{"formula": "rock-salt VN", "sg": "Fm-3m", "xc": "GFN1-xTB (tight binding)", "volume per atom [Å³ per atom]": 8, "experimental value": "volume = 8.77 Å³/atom (diffraction)"}
{"formula": "trigonal Zn2Hg3CdO6", "sg": "P3m1, trigonal", "case": "at 6 GPa", "xc": "PET-MAD-S 1.6 (machine-learned potential)", "volume per atom [Å³ per atom]": 14}
{"formula": "monoclinic MnCdTe2", "sg": "Cm, monoclinic", "xc": "PBE", "volume per atom [Å³ per atom]": 34}
{"formula": "GeSSe", "sg": "P3m1", "xc": "PBE+D3(BJ)", "volume per atom [Å³ per atom]": 21}
{"formula": "B2 CoGa", "sg": "Pm-3m", "xc": "WC", "volume per atom [Å³ per atom]": 12, "experimental value": "volume = 11.92 Å³/atom (diffraction)"}
{"formula": "monoclinic CuCo7Nb4", "sg": "P2/m, monoclinic", "xc": "PBEsol", "volume per atom [Å³ per atom]": 12}
{"formula": "tetragonal PtCo6Mn", "sg": "P4/mmm, tetragonal", "case": "+1% uniaxial strain along [110]", "xc": "PET-OMat-S (machine-learned potential)", "volume per atom [Å³ per atom]": 12}
{"formula": "orthorhombic Hf2LaKO6", "sg": "Amm2, orthorhombic", "case": "at 8 GPa, started as Cm", "xc": "PBEsol", "volume per atom [Å³ per atom]": 13}
{"formula": "rock-salt SnSb", "xc": "WC", "volume per atom [Å³ per atom]": 28, "experimental value": "volume = 28.79 Å³/atom (diffraction)"}
{"formula": "AlB2-type VB2", "sg": "P6/mmm", "case": "-1.6% uniaxial strain along [1-100]", "xc": "PET-OMat-S (machine-learned potential)", "volume per atom [Å³ per atom]": 8, "experimental value": "unstrained VB2 (P6/mmm): volume = 7.82 Å³/atom (diffraction)"}
{"formula": "cubic CuAl", "sg": "Pm-3m, cubic", "xc": "LDA", "volume per atom [Å³ per atom]": 12, "experimental value": "CuAl (C2/m): volume = 14.03 Å³/atom (diffraction)"}
{"formula": "trigonal ordered HgS0.5Te0.5", "sg": "P3m1, trigonal", "xc": "r2SCAN", "volume per atom [Å³ per atom]": 31}
{"formula": "monoclinic ordered In0.75Ga0.25Sb", "sg": "Cm, monoclinic", "xc": "PET-OMat-S (machine-learned potential)", "volume per atom [Å³ per atom]": 35}
{"formula": "NbWMo5", "sg": "Fmm2", "case": "+0.8% uniaxial strain along [001]", "xc": "PET-OMAD-S (machine-learned potential)", "volume per atom [Å³ per atom]": 16}
{"formula": "HfTi3O8", "sg": "P2/m", "case": "-1.2% biaxial strain in the (001) plane", "xc": "GFN1-xTB (tight binding)", "volume per atom [Å³ per atom]": 10}
{"formula": "MoGeSi", "sg": "I4mm", "case": "+1.6% biaxial strain in the (001) plane", "xc": "RPBE", "volume per atom [Å³ per atom]": 15}